Within HISS, Ge$_{16}$HF$_{31}$ (P1) is found to have a calculated E$_g$ (HISS) of 4.98 eV. Within HISS, tetragonal barium peroxide (I4/mmm) is found to have a calculated E$_g$ (HISS) of 4.57 eV and a calculated E$_g$^dir − E$_g$ (HISS) of 0.00 eV. AuGe$_{16}$F$_{31}$ (P1) was studied in HISS, where its calculated E$_g$ (HISS) equals 3.41 eV. Within HISS, GaOF (Pnma) is found to have a calculated E$_g$ (HISS) of 6.26 eV and a calculated E$_g$^dir − E$_g$ (HISS) of 0.00 eV. Within HISS, Li2ZnS2 (P42/nmc) is found to have a calculated E$_g$ (HISS) of 4.23 eV and a calculated E$_g$^dir − E$_g$ (HISS) of 0.00 eV. Within HISS, La2ZnO4 (I4/mmm) is found to have a calculated E$_g$ (HISS) of 2.82 eV and a calculated E$_g$^dir − E$_g$ (HISS) of 0.65 eV. Ba$_2$CaZrH$_2$O$_4$ (P4/mbm) was studied in HISS, where its calculated E$_g$ (HISS) equals 4.83 eV and its calculated E$_g$^dir − E$_g$ (HISS) equals 0.19 eV. Within HISS, Cu$_2$ZnSiSe$_3$S (Cm) is found to have a calculated E$_g$ (HISS) of 2.27 eV and a calculated E$_g$^dir − E$_g$ (HISS) of 0.00 eV. Measurements on Cu2ZnGeSe2S2 (alloy, I-4) find a band gap of 1.69 eV (film, external quantum efficiency edge). Cu$_2$ZnGeSe$_2$S$_2$ (Pmn2$_1$) was studied in HISS, where its calculated E$_g$ (HISS) equals 1.93 eV and its calculated E$_g$^dir − E$_g$ (HISS) equals 0.00 eV. Li$_2$CaMg$_2$ON$_2$ (R$\bar{3}$m) was studied in HISS, where its calculated E$_g$ (HISS) equals 4.12 eV and its calculated E$_g$^dir − E$_g$ (HISS) equals 0.00 eV. Li$_2$CaMg$_2$HfN$_4$ (P$\bar{3}$m1) was studied in HISS, where its calculated E$_g$ (HISS) equals 2.45 eV and its calculated E$_g$^dir − E$_g$ (HISS) equals 0.63 eV. In experiments on Ag2GeO3 (phase not stated), the band gap is 1.8 eV. silver metagermanate (Ag$_2$GeO$_3$) (P2$_1$2$_1$2$_1$) was studied in HISS, where its calculated E$_g$ (HISS) equals 2.04 eV and its calculated E$_g$^dir − E$_g$ (HISS) equals 0.00 eV. Within HISS, Na$_2$BeSiSe$_4$ (Pc) is found to have a calculated E$_g$ (HISS) of 4.18 eV and a calculated E$_g$^dir − E$_g$ (HISS) of 0.00 eV. Within HISS, Be$_4$BPS$_4$ (Pmn2$_1$) is found to have a calculated E$_g$ (HISS) of 3.39 eV and a calculated E$_g$^dir − E$_g$ (HISS) of 0.00 eV. Li$_3$Cd$_2$SbO$_6$ (C2/m) was studied in HISS, where its calculated E$_g$ (HISS) equals 4.39 eV and its calculated E$_g$^dir − E$_g$ (HISS) equals 0.35 eV. Within HISS, InAlO$_3$ (indium aluminum oxide) (C2/m) is found to have a calculated E$_g$ (HISS) of 5.42 eV and a calculated E$_g$^dir − E$_g$ (HISS) of 0.12 eV. As measured, In0.5Ga0.5N (alloy, wurtzite, P63mc) has a band gap of 1.75 eV (film, 295 K, optical absorption). InGaN$_2$ (indium gallium nitride) (Pna2$_1$) was studied in HISS, where its calculated E$_g$ (HISS) equals 2.50 eV and its calculated E$_g$^dir − E$_g$ (HISS) equals 0.00 eV. Li$_2$ZnZrO$_4$ (lithium zinc zirconium oxide) (I$\bar{4}$m2) was studied in HISS, where its calculated E$_g$ (HISS) equals 4.67 eV and its calculated E$_g$^dir − E$_g$ (HISS) equals 1.22 eV. Within HISS, ZnIn$_2$SiP$_4$ (I$\bar{4}$2m) is found to have a calculated E$_g$ (HISS) of 2.57 eV and a calculated E$_g$^dir − E$_g$ (HISS) of 0.05 eV. In the lab, BaHf0.5Ti0.5O3 (alloy, amorphous) shows an optical gap of 4.6 eV (film, spectroscopic ellipsometry). Within HISS, Ba$_2$HfTiO$_6$ (barium hafnium titanium oxide) (Fm$\bar{3}$m) is found to have a calculated E$_g$ (HISS) of 4.74 eV and a calculated E$_g$^dir − E$_g$ (HISS) of 0.00 eV. Within HISS, Ba$_2$CaO$_2$F$_2$ (I4/mmm) is found to have a calculated E$_g$ (HISS) of 4.72 eV and a calculated E$_g$^dir − E$_g$ (HISS) of 0.02 eV. Measurements on CaMg2N2 (P-3m1) find a band gap of 3.2 eV (trigonal P-3m1, powder, 300 K, diffuse reflectance). calcium magnesium nitride (CaMg$_2$N$_2$) (P$\bar{3}$m1) was studied in HISS, where its calculated E$_g$ (HISS) equals 4.11 eV and its calculated E$_g$^dir − E$_g$ (HISS) equals 0.00 eV. MgB$_{16}$N$_{16}$ (P2/m) was studied in HISS, where its calculated E$_g$ (HISS) equals 0.00 eV. Within HISS, Ba2LuScH2O4 (I4/mmm) is found to have a calculated E$_g$ (HISS) of 4.38 eV and a calculated E$_g$^dir − E$_g$ (HISS) of 0.43 eV.